Task: estimate the MACE-MPA-0 (machine-learned potential) result for LaYAu4 (space group P4/mmm).
Answer: polycrystalline shear modulus in the Voigt-Reuss-Hill approximation 23.76 GPa, isotropic Young's modulus in the Voigt–Reuss–Hill (VRH) scheme 64.77 GPa, elastic tensor component C11 104.6 GPa, elastic tensor component C12 53.79 GPa, elastic tensor component C13 64.85 GPa and elastic tensor component C33 147.8 GPa

Q: What does DFT-PBEsol give for CsCl-type LaIn (space group Pm-3m, cubic)?
A: The bulk modulus is 54 GPa.

Q: What does DFT (r2SCAN) give for a scheelite-type scandium vanadate(101) slab (film 8.8 angstroms in thickness)?
A: The electron affinity is 3.72 eV.

Task: estimate the SevenNet-0 (machine-learned potential) result for TaAuZn2 (space group Cmmm, orthorhombic).
Answer: bulk modulus 173 GPa

Task: estimate the AM05 result for Cr on the vanadium site in VNi3Se4 (space group P-43m, cubic) (substitution level 1/4) (remark: doubtful: it includes the strain energy of another functional's geometry).
Answer: substitutional energy 0.83 eV

Task: estimate the r²SCAN+D3(BJ) result for the (100) surface of Sr2MgIn2 (space group P4/mbm) (11.9 Å film).
Answer: surface energy σ 0.74 J m⁻²

Task: estimate the DFT (r2SCAN) result for Mg4ZnSe5 (space group R3m, rhombohedral).
Answer: electron band mass 0.20 m_0

Task: estimate the DFT (r2SCAN) result for a Hf2Ti2C3N(11-20) slab (space group R-3m, rhombohedral) (film 6.3 angstroms in thickness).
Answer: work function 3.19 eV

Task: estimate the revPBE0 result for C substituting for N in Y4AlSiNO8 (space group P21/c) (1 in 4).
Answer: theoretical largest gap near EF 3.075 eV, theoretical HOMO-LUMO energy gap ΔEHL 3.075 eV, total spin magnetic moment of the cell 1 μ_B and largest atomic spin magnetic moment 0.356 μ_B
When undoped Y4AlSiNO8 (P21/c) is measured, the band gap is 4.56 eV (powder, 295 K, diffuse reflectance).

Q: What does hybrid DFT (HSE06) give for Mo on the Ta site in wolframite indium tantalate (space group P2/c, monoclinic) (substitution level 1/4)?
A: The a is 4.842 angstrom, the lattice parameter b is 5.794 angstrom, the c is 5.133 angstrom, the mean distance between the dopant and its 6 nearest neighbours is 1.976 angstrom and the relative change in volume per atom is -0.567 %.

Task: estimate the r²SCAN+rVV10 result for TaPt (space group Pmma, orthorhombic).
Answer: formation energy per atom -0.67 eV per atom

Q: What does GAM give for a neutral S interstitial in HgZnSTe (space group I212121) (32-atom cell, from the pure elements) (remark: doubtful: it includes the strain energy of another functional's geometry)?
A: The formation energy E_f is 1.71 eV.

Task: estimate the DFT-PBEsol result for Cu on the Cd site in Mg2CdZnTe4 (space group Amm2, orthorhombic) (substitution level 1/4) (remark: doubtful).
Answer: total spin magnetic moment of the cell 0.066 μ_B and largest atomic spin magnetic moment 0.015 μ_B

Task: estimate the DFT (LDA) result for Mn3FeB3C (space group Pm, monoclinic) (remark: doubtful: it includes the strain energy of another functional's geometry).
Answer: E_mix (ref. Mn3FeB4 and Mn3FeC4, both Pm) 39.29 meV per atom

Task: estimate the MACE-MPA-0 (machine-learned potential) result for Sr8Ag (space group I4/mmm, tetragonal).
Answer: formation energy per atom 0.01 eV per atom

Q: What does DFT (LDA) give for I on the Se site in Zr3S5Se (space group P1, triclinic) (substitution level 1/4) (remark: doubtful: it includes the strain energy of another functional's geometry)?
A: The substitutional energy is -0.32 eV.

Q: What does DFT (LDA) give for a Ba2GeO2Te2(110) slab (space group P2_1/m, monoclinic) (film 9.3 angstroms in thickness) (remark: doubtful: it includes the strain energy of another functional's geometry)?
A: The surface energy σ is 0.52 J m⁻².

Task: estimate the SevenNet-0 (machine-learned potential) result for a neutral Ag-on-In antisite in Ni4AgIn (space group F-43m, cubic) (24-atom simulation cell, with respect to the elemental phases).
Answer: formation energy E_f 0.69 eV

Task: estimate the SevenNet-0 (machine-learned potential) result for Zr12AlGaO2 (space group R-3, rhombohedral).
Answer: bulk modulus 110 GPa

Task: estimate the DFT-PBEsol result for a Ca4PtAu(001) slab (space group C2/c, monoclinic) (film 8.2 angstroms in thickness).
Answer: surface energy σ 0.75 J m⁻²

Task: estimate the AM05 result for As on the Si site (next to 3 Ge and 1 Si) in SnGe7Si4 (space group Pm, monoclinic) (25% As-doped).
Answer: theoretical HOMO-LUMO energy gap ΔEHL 0.000 eV

Task: estimate the DFT-PBEsol result for V2Fe4Ni3Pt3 (space group I4/mmm, tetragonal).
Answer: atomic volume 12.3 Å³/atom

Task: estimate the r²SCAN+SOC result for the neutral Pt vacancy (7-fold site) in Ba3Pt7Pd2 (space group C2/m, monoclinic) (36-atom simulation cell, with respect to the elemental phases) (remark: doubtful: it includes the strain energy of another functional's geometry).
Answer: formation energy E_f 1.64 eV

Q: What does DFT-PBEsol give for Mn on the Cu site in Cu2ZnSiS2Se2 (space group C2, monoclinic) (substitution level 1/8)?
A: The a is 11.95 angstrom, the lattice parameter b is 5.346 angstrom, the c is 5.362 angstrom, the mean distance between the dopant and its 4 nearest neighbours is 2.365 angstrom and the relative change in volume per atom is 0.970 %.

Q: What does HSE12 give for an ultrathin sheet of SbTeBr (space group P3m1, trigonal) (1L) (remark: doubtful)?
A: The electron affinity is 4.73 eV.

Q: What does B1WC give for chalcopyrite AgAlSe2 (space group I-42d)?
A: The atomic volume is 23.9 Å³/atom.
In the lab, AgAlSe2 (I-42d) shows a volume of 23.83 Å³/atom (diffraction).

Task: estimate the BLYP result for TiNbCN (space group P-6m2, hexagonal).
Answer: DOS within ~0.4 eV of EF 0.498 states/eV per atom

Q: What does DFT (r2SCAN) give for a Ni3Fe(100) slab (space group P4/nmm, tetragonal) (film 4.9 angstroms in thickness)?
A: The DOS within ~0.2 eV of EF is 0.840 states/eV per atom, the degree of spin polarisation around EF is -61.21 % and the largest atomic spin magnetic moment is 3.084 μ_B.

Q: What does TM give for Cu on the Co site in HfCoSi (space group P4/nmm, tetragonal) (substitution level 1/8)?
A: The DOS within ~0.4 eV of EF is 0.619 states/eV per atom.

Q: What does r²SCAN+SOC give for an AgCu2GaS4(110) slab (space group Pmn2_1, orthorhombic) (film 9.7 angstroms in thickness) (remark: doubtful: it includes the strain energy of another functional's geometry)?
A: The surface energy σ is 0.36 J m⁻².

Task: estimate the hybrid DFT (HSE06) result for neutral interstitial H in Sc4CdZnO8 (space group F-43m, cubic) (supercell of 28 atoms).
Answer: theoretical largest gap near EF 4.400 eV and theoretical HOMO-LUMO energy gap ΔEHL 0.000 eV

Q: What does MACE-MPA-0 (machine-learned potential) give for the neutral Ir vacancy in Hf2TaIr (space group P4/mmm, tetragonal) (32-atom simulation cell, with respect to the elemental phases)?
A: The formation energy E_f is 2.34 eV.